Simulation summary

- galenobismutite (Bi2PbS4): r2SCANh (remark: it relaxed far from the starting structure) elastic stiffness coefficient c33 77.0 GPa, elastic stiffness coefficient c44 31.2 GPa, elastic stiffness coefficient c66 13.7 GPa
- DyVO4 (I41/amd): HSE06+D3 (remark: 4f levels left out) calculated E_gap 4.61 eV; vs experiment: optical gap = 3.72 eV (roughly, at an unstated temperature, by diffuse reflectance, on a polycrystal)
- CuSiO3·H2O (No. 148): vdW-DF-cx Cu spin moment 0.60 μ_B
- orthorhombic PdSe2: revPBE+D3 ΔEf -0.28 eV per atom
- B1 KF: r2SCAN meta-GGA static dielectric constant ε0 5.4; vs experiment: static permittivity = 5.46 (tabulated)
- cubic SnBaO3 (No. 221), on the r2SCAN structure: HSE06 hybrid DFT calculated E_gap 2.49 eV; vs experiment: band gap = 3.0 eV (perovskite, approximate)
- hexagonal TiB2: RPBE ΔEf -1.04 eV per atom; vs experiment: formation enthalpy = -305 kJ/mol (hexagonal)
- CdTe: PBE0 incompressibility 39 GPa; vs experiment: bulk modulus = 42 GPa (zincblende)
- Ba2GaSe4 (P21/c), on the r2SCAN+rVV10 structure: r2SCANh calculated E_gap 1.89 eV; vs experiment: band gap = 1.63 eV (UV/vis/NIR diffuse reflectance)
- demicheleite-(Br) (BiSBr) (No. 62): vdW-DF3-opt2 ΔEf -0.59 eV per atom; vs experiment: formation enthalpy = -168.2 kJ/mol (powder, 298 K, decomposition pressure measurements)
- zincblende CdS: MS2 ΔEf -0.64 eV per atom; vs experiment: formation enthalpy = -147.6 kJ/mol (powder, 298 K, oxide melt drop solution calorimetry)
- CaCu5-type LaNi5 (P6/mmm): r2SCAN meta-GGA incompressibility 148 GPa; vs experiment: bulk modulus = 137.4 GPa (ultrasound)
- tetragonal Na3SbS4: r2SCAN+rVV10, corrected for spin-orbit coupling calculated E_gap 2.37 eV
- Cr2S3O12 (No. 148): DFT (PBE) volume 12.9 Å³ per atom; vs experiment: volume = 12.30 Å³/atom (diffraction)
- Fe14Y2B (No. 136): r2SCANh net magnetic moment μ 2.07 μB per atom; vs experiment: saturation moment per atom = 1.8 μB
- ZrGeTe4 (No. 36): RPBE (remark: it relaxed far from the starting structure) calculated direct band gap 0.77 eV